DFT results

W2SiN (P2) by r2SCAN-L => volume 13.0 Å³ per atom
Ba4SbTe2Cl (I4/mmm) by MACE-MPA-0 (machine-learned potential) => volume 43.1 Å³ per atom
Sb4SiS8 (F-43m) by HSE06 => volume 25.7 Å³ per atom
La2Pt2NiPd7 (C2/m) by r2SCAN+rVV10 => volume 17.8 Å³ per atom
TiMo11 (Cmmm) by MACE-MPA-0 (machine-learned potential) => volume 15.7 Å³ per atom
Ni4Pt5Co4 (I4/m) by PBEsol => volume 12.4 Å³ per atom
ordered Zr1.5Ti2.5CoAg3 (I4mm) by MACE-MPA-0 (machine-learned potential) => volume 17.3 Å³ per atom
Mo4WAl (C2/m) by SevenNet-0 (machine-learned potential) => volume 15.9 Å³ per atom
ordered Pb2CdTe0.5Se2.5 (C2) by PBEsol => volume 27.2 Å³ per atom
Cr2MoNbC2 (P4mm) by PBEsol => volume 11.0 Å³ per atom
Au2AgSn4 (R-3m) by r²SCAN => volume 24.0 Å³ per atom
Mg4SiGeO8 (F-43m) by SevenNet-0+D3(BJ) (machine-learned potential) => volume 9.8 Å³ per atom
BaSrMgIn (F-43m) by r2SCAN+D3(BJ) => volume 36.3 Å³ per atom
ordered Rb0.5Li0.5HBr2 (I222) by HSE06 => volume 28.5 Å³ per atom
Rh5CoW6 (P1) by PBEsol => volume 14.2 Å³ per atom
VNbZr2O8F2 (Cm) by HSE06 => volume 14.1 Å³ per atom
CoAl6 (P-1) by PBEsol => volume 15.1 Å³ per atom
ordered Ba0.75Sr0.25 (Cmcm) by PBEsol => volume 56.3 Å³ per atom
AgAu2Y3Mg3 (P-62m) by MACE-MPA-0 (machine-learned potential) => volume 23.4 Å³ per atom
ordered Hf0.5Ti0.5RhSi (Pmn2_1) by HSE06 => volume 14.9 Å³ per atom
CuY2S2Te2O14 (P-1) by r²SCAN => volume 13.3 Å³ per atom; vs observed: volume = 13.27 Å³/atom (298 K, diffraction)
ordered Hf0.75Ti0.25O2 (Immm) by MACE-MPA-0 (machine-learned potential) => volume 12.2 Å³ per atom
Bi2TeSe2 (Cm) by rVV10 => volume 32.5 Å³ per atom; vs observed: Bi2TeSe2 (R-3m): volume = 29.43 Å³/atom (diffraction)
Nb2Se3 (P3m1) by r2SCAN+D3(BJ) => volume 20.1 Å³ per atom; vs observed: Nb2Se3 (P21/m): volume = 20.02 Å³/atom (diffraction)